DFT results

* Al (space group Im-3m): r²SCAN+rVV10 mean atomic volume 16.1 Å3/atom; vs observed: Al (Fm-3m): volume 16.60 Å³/atom (diffraction)
* Ag$_{3}$Co$_{2}$Cu (space group P2/m), [100]–[010] shear strain: +0.75%: PBEsol mean nearest-neighbor separation 2.563 Å, min. Ag–1NN distance 2.623 Å, longest Ag bond length in the first coordination shell 2.833 Å
* hafnium mononitride (space group P6$_{3}$/mmc), ε_[0001] = +1.6%, uniaxial: r²SCAN density of states N(E) averaged over approximately E$_{F}$ ± 0.2 eV 0.263 states/eV per atom, E$_{strain}$ 4.690 meV/atom, uniaxial stress (+ tensile, − compressive) 8.623 GPa
* ferroelectric lithium tantalate (space group R3c), ε_[11$\bar{2}$0] = +0.5%, uniaxial: LDA E$_{strain}$ 0.164 meV/atom, uniaxial stress (+ tensile, − compressive) 1.045 GPa